Calculated properties

HCoO2 (Cmc21); LDA (remark: doubtful: it includes the strain energy of another functional's geometry); heat of formation -1.32 eV/atom
Al4BP5 (I-4m2, no. 119); PBEsol; transverse sound velocity vt of the polycrystalline aggregate 4.597 km s⁻¹; Debye characteristic temperature from elastic data 575.6 K
Pt3Mo (R-3m, no. 166); MACE-MPA-0 (machine-learned potential); min. optical phonon freq. at Γ (imag. as negative) 52.08 1/cm
SnAu2Ba2 (Immm, no. 71), +3% (100) biaxial strain; PBEsol; min. optical phonon freq. at Γ (imag. as negative) 49.05 1/cm
ZnTiZr (I4mm, no. 107); r2SCAN+SOC; volume per atom 18.2 Å³/atom
Sr3SSe2 (P-3m1), at 1 GPa; PBEsol (remark: without LO-TO splitting); ω_max(Γ) 237 1/cm
Pb2SiGe3 (Imm2, no. 44); SevenNet-l3i5 (machine-learned potential); volume per atom 29.1 Å³/atom
RhNb4 (R-3m, no. 166); r2SCAN; volume per atom 17.1 Å³/atom
Mg5HgS4Te2 (R3, no. 146); HISS; volume per atom 26.2 Å³/atom
Sn3ZrS4Se4 (P3m1, no. 156); rVV10 (remark: without LO-TO splitting); ω_max(Γ) 316 1/cm
AuPt2La (P4/mmm, no. 123); HSE06; bulk modulus B0 134 GPa
rock-salt TiC (Fm-3m); LDA (remark: without LO-TO splitting); ω_max(Γ) 551 1/cm
ZnHf2N (C2/m, no. 12); LDA; volume per atom 14.5 Å³/atom
In5N4As (I-4m2, no. 119); PET-OMAD-S (machine-learned potential); heat of formation 0.04 eV/atom
InSc2YP (P4/mmm, no. 123); HISS; theoretical energy band gap 0.00 eV
PbTe (P63/mmc), +2.4% biaxial strain in the (11-20) plane; GFN1-xTB (tight binding); volume per atom 30.5 Å³/atom [measured: unstrained PbTe (Fm-3m): volume = 29.18 Å³/atom (diffraction)]
CdI2-type HfS2, +3% [1-100] uniaxial strain, lateral dimensions fixed; r2SCAN+D3(BJ); strain energy per atom 8.927 meV atom⁻¹; uniaxial tensile stress (negative in compression) 4.355 GPa
NbSnK2O6 (Fm-3m, no. 225); HSE06 (remark: doubtful: it includes the strain energy of another functional's geometry); heat of formation -1.94 eV/atom
Nb3Ta (P2/m, no. 10), at the lattice parameters of TaMo3; SCAN; theoretical energy band gap 0.00 eV
GaTi2B6 (R-3m, no. 166); HSE06; bulk modulus B0 236 GPa
LaCaCsCl6 (P312, no. 149); DSH; theoretical min. direct gap 9.386 eV
PtTaSi (P6_3mc, no. 186); r2SCAN; volume per atom 15.4 Å³/atom
HgMg7O8 (R-3m, no. 166); HSE06; theoretical min. direct gap 2.677 eV
SnMn2Te4 (Cmmm, no. 65); LDA (remark: not the ground state; without LO-TO splitting); ω_max(Γ) 176 1/cm
9R-BaRuO3 (R-3m), +0.8% uniaxial strain along [0001]; HSE06; volume per atom 13.6 Å³/atom [measured: unstrained BaRuO3 (R-3m): volume = 13.78 Å³/atom (diffraction)]
Ag2BaSiS2Te2 (C2, no. 5), +1.6% (001) biaxial strain; r2SCAN; theoretical energy band gap 1.11 eV
Ru7Ti (Fm-3m, no. 225); HSEsol; volume per atom 13.2 Å³/atom
TaAlBa2O6 (Fm-3m, no. 225); HSE06; heat of formation -3.11 eV/atom
Ga5AgSc3 (P-62m, no. 189); LDA; heat of formation -0.61 eV/atom
galena (PbS) (Fm-3m, no. 225), shear strain of +3% between the [110] and [001] directions; r2SCAN+rVV10; min. optical phonon freq. at Γ (imag. as negative) 47.35 1/cm
Hf2Ba3O7 (I4/mmm, no. 139), +1.5% (100) biaxial strain; PBEsol; low-frequency dielectric constant 43.4
BaZnOS (P3m1); r2SCAN; theoretical energy band gap 2.75 eV [measured: BaZnOS (orthorhombic): band gap = 3.9 eV]